Calculated properties

DFT (r2SCAN) run on LaLu2Zn (P4mm), on the lattice of LaSc2Zn finished: phonon-induced electrical resistivity parallel to the basal plane at 300 K = 66.36 micro-ohm cm, phonon-limited electrical resistivity ρc at 300 K = 138.1 micro-ohm cm, e-ph coupling constant = 0.734, electron mean free path λ (300 K) = 2.201 nm
PET-MAD-S 1.6+D3(BJ) (machine-learned potential) run on AgZnCl3 (Cmc21, orthorhombic) finished: volume per atom = 23.8 Å³ per atom
r2SCAN+rVV10 run on SrIrCd2 (Cm) finished: volume per atom = 25.1 Å³ per atom
HSE06+D3(BJ) run on NbPt2S3Se3 (Cm, monoclinic) finished: calculated Eg = 0.00 eV
vdW-DF2 run on HfMnCu3Zn (R3m, rhombohedral) (remark: not the ground state) finished: magnetization M = 0.42 μB per atom
PBEsol+DMFT run on Sr2IrCoSi2 (P-4m2, tetragonal) finished: calculated Eg = 0.00 eV
MACE-MPA-0+D3(BJ) (machine-learned potential) run on LaGeNO2 (Imma, orthorhombic) finished: lowest zone-center optical phonon frequency (negative if imaginary) = 82.56 cm⁻¹
hybrid DFT (HSE06) run on MgZr2C (R3m, rhombohedral) finished: calculated Eg = 0.00 eV
PET-MAD-S 1.6 (machine-learned potential) run on Mg2Cu3Zn3 (Amm2, orthorhombic) finished: formation energy per atom = -0.08 eV/atom
PBEsol+DMFT run on AlB2-type VB2 (P6/mmm), -1.5% uniaxial strain along [0001] finished: calculated Eg = 0.00 eV; vs measured: unstrained VB2 (P6/mmm): band gap = 0 eV (a metal, no gap)
DFT (PBEsol) run on Zr2SiGeO8 (I-4m2, tetragonal), +1% biaxial strain in the (110) plane finished: E_strained − E_unstrained = 2.104 meV/atom, average of the two in-plane principal stresses (tension taken as positive) = 2.954 GPa
SevenNet-l3i5 (machine-learned potential) run on L12 TiPd3, +2% biaxial strain in the (001) plane, other dimensions held (remark: without LO-TO splitting) finished: highest optical phonon frequency at Γ = 200 cm⁻¹